Calculated properties

We ran r2SCAN on Ba2InO3Cl (P4/nmm) and found that its computed direct gap E$_{g}$,dir is 3.200 eV.
When Ca$_{2}$H$_{3}$Br(11-20) surface (P-3m1) (d$_{slab}$ = 11.6 Å) is calculated with HISS, the computed direct gap E$_{g}$,dir is 3.219 eV.
When BaTlAs(11-20) surface (P3m1) (d$_{slab}$ = 9.2 Å) is calculated with HSE06, the computed direct gap E$_{g}$,dir is 1.192 eV.
We ran rVV10 on cadmium iodide (CdI$_{2}$) (P-3m1) and found that its computed direct gap E$_{g}$,dir is 2.043 eV. When CdI2 (P63mc) is measured, the smallest direct gap is 3.8 eV (at an unstated temperature, by optical reflectivity, on a single crystal).